First-principles data

Experiment gives GdFe2 (Fd-3m) a bulk modulus of 104 GPa (powder, energy-dispersive XRD in diamond anvil cell). According to DFT-r2SCAN, cubic Laves phase GdFe<sub>2</sub> has a d ln μ/d ln V of the magnetic moment μ of 0.38 and a bulk modulus of 101 GPa.
At the DFT-r2SCAN level, trigonal CuRhTeO<sub>6</sub> (P-31c, no. 163) shows a d ln μ/d ln V of the magnetic moment μ of 0.03 and a bulk modulus of 134 GPa.
At the DFT-r2SCAN level, tetragonal Ti<sub>6</sub>In<sub>2</sub>N (P4/mmm, no. 123) shows a d ln μ/d ln V of the magnetic moment μ of 3.07 and a bulk modulus of 118 GPa.
According to DFT-r2SCAN, orthorhombic Co<sub>3</sub>Al (Pmmn, no. 59) has a d ln μ/d ln V of the magnetic moment μ of 0.89 and a bulk modulus of 183 GPa.
At the DFT-r2SCAN level, cubic Ta<sub>3</sub>Co<sub>3</sub>C (Fd-3m, no. 227) shows a d ln μ/d ln V of the magnetic moment μ of 2.44 and a bulk modulus of 209 GPa.
At the DFT-r2SCAN level, FePt3O8 (P63mc) shows a d ln μ/d ln V of the magnetic moment μ of 0.65 and a bulk modulus of 114 GPa.
At the DFT-r2SCAN level, tetragonal Ba<sub>6</sub>ZnAl (I4/mmm, no. 139) shows a d ln μ/d ln V of the magnetic moment μ of 1.83 and a bulk modulus of 12.0 GPa.
At the DFT-r2SCAN level, Ni9AlSi2 (P4/mmm) shows a d ln μ/d ln V of the magnetic moment μ of 1.32 and a bulk modulus of 226 GPa.
According to DFT-r2SCAN, LaNiRu (Imma) has a d ln μ/d ln V of the magnetic moment μ of 7.20 and a bulk modulus of 125 GPa.
According to DFT-r2SCAN, FeIrPd (P4/nmm) has a d ln μ/d ln V of the magnetic moment μ of 0.59 and a bulk modulus of 219 GPa.
According to DFT-r2SCAN, monoclinic Fe<sub>2</sub>Ni<sub>2</sub>Cu (C2/m, no. 12) has a d ln μ/d ln V of the magnetic moment μ of 0.46 and a bulk modulus of 185 GPa.
According to DFT-r2SCAN, monoclinic MnNi<sub>4</sub>Al (C2/m, no. 12) has a d ln μ/d ln V of the magnetic moment μ of 0.90 and a bulk modulus of 180 GPa.
According to DFT-r2SCAN, orthorhombic V<sub>2</sub>PdPt<sub>3</sub> (Pmm2, no. 25) has a d ln μ/d ln V of the magnetic moment μ of 4.07 and a bulk modulus of 221 GPa.
According to DFT-r2SCAN, Ca3MnNi8 (R3m) has a d ln μ/d ln V of the magnetic moment μ of 0.67 and a bulk modulus of 112 GPa.
According to r2SCAN+U, monoclinic BaYCoMnO<sub>5</sub> (Cm, no. 8) has a d ln μ/d ln V of the magnetic moment μ of 0.26 and a bulk modulus of 134 GPa.
According to DFT-r2SCAN, hexagonal GdZnIn (P6<sub>3</sub>/mmc, no. 194) has a d ln μ/d ln V of the magnetic moment μ of -0.02 and a bulk modulus of 65.8 GPa.